| Compound | Space group | System | Functional | Remark | Result | experimental value |
|---|---|---|---|---|---|---|
| USi3 | Pm-3m | - | DFT (r2SCAN) | - | formation energy -0.30 eV per atom | formation enthalpy = -128.9 kJ/mol (tellurium reaction calorimetry) |
| Ba$_{3}$InS$_{4}$Cl | I4/mcm | on the r2SCAN+rVV10 structure | evGW0 | - | theoretical least direct gap 4.88 eV | - |
| HfPtSn | F-43m | - | DFT (r2SCAN) | - | volume 21.2 Å³ per atom | volume = 20.94 Å³/atom (diffraction) |
| CsAg5Te3 | P42/mnm | - | revTPSS | - | formation energy -0.26 eV per atom | - |
| C-type Gd$_{2}$O$_{3}$ | - | - | hybrid DFT (HSE06) | - | spin moment of Gd 6.88 μB | - |
| millerite (NiS) | R3m | - | optB88-vdW | - | lattice constant a 9.590 Å; lattice constant c 3.162 Å | a = 9.611, c = 3.151 Å (millerite) |
| LaCu$_{2}$ | P6/mmm | - | DFT (r2SCAN) | - | lattice constant a 4.303 Å; lattice constant c 3.875 Å | a = 4.346, c = 3.82 Å (300 K, powder X-ray diffraction) |
| rock-salt EuSe | Fm-3m | - | revPBE | - | theoretical band gap 0.00 eV | optical gap = 1.8 eV (cubic, 4f-5d transition, optical spectroscopy) |
| γ-Si3N4 | Fd-3m | on the r2SCAN structure | CAM-B3LYP | - | theoretical band gap 8.04 eV | band gap = 5.05 eV (γ, spinel) |
| K2B4O7 | P-1 | - | r²SCAN+D3 | - | volume 11.7 Å³ per atom | volume = 11.92 Å³/atom (diffraction) |
| Ti$_{2}$InC MAX phase | - | - | r²SCAN, harmonic | without LO-TO splitting | highest zone-center phonon frequency 632 cm⁻¹ | - |
| CaWO$_{4}$ | I4$_{1}$/a | - | AM05 | - | elastic constant C33 120 GPa; elastic constant C44 27.6 GPa; elastic constant C66 33.2 GPa | C33 = 128 GPa (single crystal, 293 K), C44 = 33.7 GPa (scheelite, single crystal, 298 K), C66 = 44.9 GPa (single crystal, 293 K) |
| Ta3N5 | Cmcm | - | DFT (r2SCAN) | - | formation energy -1.27 eV per atom | formation enthalpy = -849.8 kJ/mol, or -1.101 eV/atom (powder, high-temperature oxide melt drop solution calorimetry) |
| chalcopyrite AgAlS2 | I-42d | on the r2SCAN structure | DD-r²SCANH with spin-orbit coupling | - | theoretical band gap 3.76 eV | band gap = 3.13 eV (chalcopyrite) |
| diopside (CaMgSi2O6) | C2/c | - | revPBE | - | volume 11.8 Å³ per atom | volume = 10.98 Å³/atom (diffraction) |
| C15 ZrMo$_{2}$ | Fd-3m | - | rev-vdW-DF2 | - | isotropic shear modulus 57.7 GPa; isotropic Young's modulus 158 GPa; isotropic Poisson's ratio 0.367; elastic constant C11 263 GPa; elastic constant C12 164 GPa; elastic constant C13 164 GPa | shear modulus = 66.1 GPa (C15 Laves, polycrystal, corrected for porosity, sample contains 5% Mo, pulse-echo ultrasound) |
| orthorhombic PbHfO$_{3}$ | Pbam | - | revPBE+D3 | - | elastic constant C33 247 GPa; elastic constant C44 71.3 GPa; elastic constant C66 79.5 GPa | - |
| orthorhombic perovskite BaZrS$_{3}$ | - | - | vdW-DF2 | - | formation energy -2.06 eV per atom | - |
| zincite (ZnO) | - | - | DFT-PBE | - | electronic permittivity 5.23 | electronic permittivity = 3.75 (wurtzite) |
| UB$_{2}$ | P6/mmm | - | BEEF-vdW | - | formation energy -0.61 eV per atom | formation enthalpy = -39.3 kcal/mol (298 K) |
| Na2Ga2GeS6 | Fdd2 | - | revPBE+D3 | - | volume 22.6 Å³ per atom | volume = 23.31 Å³/atom (293 K, diffraction) |
| Li2In2SiS6 | Cc | - | HSE06+D3 | - | lattice constant a 11.938 Å; lattice constant b 6.843 Å; lattice constant c 11.932 Å; cell angle β 110.55 degrees | a = 12.074, b = 7.022, c = 12.08 Å (single crystal, 296 K, single-crystal diffraction, on the paper's own axes) |
| rock-salt MgS | - | - | SCAN | - | volume 17.4 Å³ per atom | volume = 17.61 Å³/atom (diffraction) |
| B1 PbS | - | - | r²SCAN0 | - | theoretical least direct gap 1.55 eV | smallest direct gap = 0.41 eV (rocksalt, 300 K) |